{"formula": "zinc-blende aluminum phosphide", "case": "+2.25% biaxial strain in the (001) plane", "xc": "GFN1-xTB (tight binding)", "cell volume per atom [Å³/atom]": 22.0}
{"formula": "bismuth monotelluride", "sg": "Fm-3m", "xc": "AM05", "cell volume per atom [Å³/atom]": 32.8, "observed": "volume 33.85 Å³/atom (diffraction)"}
{"formula": "Hf1 O9 Sr3 Ti2", "sg": "P-3m1", "case": "-3% biaxial strain in the (0001) plane", "xc": "DFT-PBEsol", "cell volume per atom [Å³/atom]": 12.0}
{"formula": "magnesium titanate", "sg": "C2/c", "xc": "DFT-PBE", "cell volume per atom [Å³/atom]": 12.8, "observed": "MgTiO3 (R-3): volume 10.25 Å³/atom (diffraction)"}